First-principles data

Within r2SCAN meta-GGA, a substitutional niobium impurity at the titanium site in a sheet of titanium platinum selenide (TiPtSe4) (1 in 6) is found to have an a-axis length of 3.621 angstrom, a b-axis lattice constant of 6.038 angstrom, a z_max − z_min of the atomic positions of 3.408 angstrom, a mean dopant–neighbour distance over the 6 closest atoms of 2.601 angstrom and a per-atom area change ΔA/A0 of 0.166 %.
Lu2Ni2In intermetallic (P4/mbm) was studied in r2SCAN meta-GGA, where its a-axis length equals 7.259 angstrom, its cell length c equals 3.522 angstrom, its density equals 10.42 g/cm^3, its average distance from each atom to its closest neighbor equals 2.662 angstrom and its smallest interatomic separation equals 2.452 angstrom.
Within DFT (PBEsol), manganese tin selenide (Mn3Sn2Se2) (R-3m) is found to have an a-axis length of 5.389 angstrom and a cell length c of 14.09 angstrom.
calcium yttrium silver sulfide (Ca3Y3AgS8) (R-3m) was studied in r2SCAN meta-GGA, where its a-axis length equals 7.890 angstrom and its cell length c equals 19.48 angstrom.
Within DFT (PBEsol), Ti5MnIr6 (Immm) is found to have an a-axis length of 4.082 angstrom, a b-axis lattice constant of 6.946 angstrom and a cell length c of 12.11 angstrom.
BaMg5Pt2 (Immm) was studied in r2SCAN meta-GGA, where its a-axis length equals 4.367 angstrom, its b-axis lattice constant equals 8.148 angstrom, its cell length c equals 10.61 angstrom, its density equals 5.713 g/cm^3, its average distance from each atom to its closest neighbor equals 2.775 angstrom and its smallest interatomic separation equals 2.589 angstrom.
Within r2SCAN meta-GGA, Ni substituting for Ge in beta-MoGe2 (I4/mmm) (1 in 18) is found to have an a-axis length of 3.299 angstrom, a cell length c of 8.234 angstrom, a mean dopant–neighbour distance over the 10 closest atoms of 2.662 angstrom and a relative change in volume per atom of -0.712 %.
Within r2SCAN meta-GGA, a substitutional zinc impurity at the indium site (site 1 of 4) in In4Al3As6Sb (Cm) (1 in 12) is found to have an a-axis length of 7.301 angstrom, a b-axis lattice constant of 4.214 angstrom, a cell length c of 24.30 angstrom, a mean dopant–neighbour distance over the 4 closest atoms of 2.473 angstrom and a relative change in volume per atom of -1.242 %.
CdGaSbSe (R3m) was studied in r2SCAN meta-GGA, where its a-axis length equals 4.327 angstrom and its cell length c equals 21.34 angstrom.
B substituting for Ga (site 5 of 5) in Ga7AlP6As2 (Cmm2) (7.14% B) was studied in HSE06 hybrid DFT, where its a-axis length equals 7.732 angstrom, its b-axis lattice constant equals 7.731 angstrom, its cell length c equals 10.89 angstrom, its mean dopant–neighbour distance over the 4 closest atoms equals 2.069 angstrom and its relative change in volume per atom equals -3.264 %.
Within r2SCAN meta-GGA, SrAg8Ga4 (C2/m) is found to have an a-axis length of 10.84 angstrom, a b-axis lattice constant of 9.437 angstrom and a cell length c of 5.339 angstrom.
A substitutional zirconium impurity at the scandium site in Sc6Si2C (Fm-3m) (1 in 24) was studied in r2SCAN meta-GGA, where its a-axis length equals 8.760 angstrom, its mean separation between the doped site and its nearest neighbour (NN) equals 2.276 angstrom and its relative change in volume per atom equals -0.017 %.
Within r2SCAN meta-GGA, a substitutional scandium impurity at the yttrium site in Y4PdGa12 intermetallic (Im-3m) (25% Sc) is found to have an a-axis length of 8.519 angstrom, a mean dopant–neighbour distance over the 12 closest atoms of 2.985 angstrom and a relative change in volume per atom of -2.128 %.
ZrCu4Al (F-43m) was studied in r2SCAN meta-GGA, where its a-axis length equals 6.913 angstrom.
Within r2SCAN meta-GGA, Ag4BiSb (F-43m) is found to have an a-axis length of 7.987 angstrom.
Within r2SCAN meta-GGA, a substitutional vanadium impurity at the tantalum site (site 3 of 4) in ordered Ta0.8Nb0.2N (Cm) (1 in 12) is found to have an a-axis length of 12.55 angstrom, a b-axis lattice constant of 2.929 angstrom, a cell length c of 5.828 angstrom, a mean dopant–neighbour distance over the 6 closest atoms of 2.200 angstrom and a relative change in volume per atom of -1.196 %.
Within r2SCAN meta-GGA, a substitutional magnesium impurity at the indium site in Ti2In intermetallic (Cmcm) (1 in 12) is found to have an a-axis length of 3.129 angstrom, a b-axis lattice constant of 14.56 angstrom, a cell length c of 4.844 angstrom, a mean dopant–neighbour distance over the 12 closest atoms of 2.983 angstrom and a relative change in volume per atom of 0.010 %.
Bi substituting for Ti (10-fold site) in Ti3Cu4 (I4/mmm) (1 in 15) was studied in r2SCAN meta-GGA, where its a-axis length equals 3.118 angstrom, its cell length c equals 20.12 angstrom, its mean dopant–neighbour distance over the 10 closest atoms equals 2.792 angstrom and its relative change in volume per atom equals 1.961 %.
strontium magnesium palladium silicide (SrMgPdSi2) (I-4m2) was studied in r2SCAN meta-GGA, where its a-axis length equals 4.270 angstrom, its cell length c equals 10.85 angstrom, its density equals 4.609 g/cm^3, its average distance from each atom to its closest neighbor equals 2.650 angstrom and its smallest interatomic separation equals 2.381 angstrom.
Rb2PdI2Br4 (I4/mmm) was studied in r2SCAN meta-GGA, where its a-axis length equals 8.411 angstrom and its cell length c equals 8.912 angstrom. In the lab, it shows a = 8.41, c = 9.023 Å (diffraction).
Within DFT (PBEsol), BiPTe (Pnma) is found to have an a-axis length of 8.287 angstrom, a b-axis lattice constant of 3.904 angstrom, a cell length c of 10.03 angstrom, a density of 7.526 g/cm^3, an average distance from each atom to its closest neighbor of 2.714 angstrom and an average distance between Te and its 4 nearest neighbours of 3.107 angstrom.
Within r2SCAN meta-GGA, Mn substituting for Cu (site 2 of 2) in Cu3SbSe4 (I-42m) (1 in 12) is found to have an a-axis length of 5.698 angstrom, a cell length c of 11.34 angstrom, a mean dopant–neighbour distance over the 4 closest atoms of 2.520 angstrom and a relative change in volume per atom of 1.697 %.
Within DFT (PBEsol), ordered Cd0.25Hg0.25Zn0.5S (Cm) is found to have an a-axis length of 6.838 angstrom, a b-axis lattice constant of 3.950 angstrom, a cell length c of 13.27 angstrom, a density of 5.381 g/cm^3, an average distance from each atom to its closest neighbor of 2.374 angstrom and an average distance between S and its 4 nearest neighbours of 2.433 angstrom.
Within r2SCAN meta-GGA, Cd5HgSe3Te3 (P3m1) is found to have an a-axis length of 4.496 angstrom and a cell length c of 22.04 angstrom.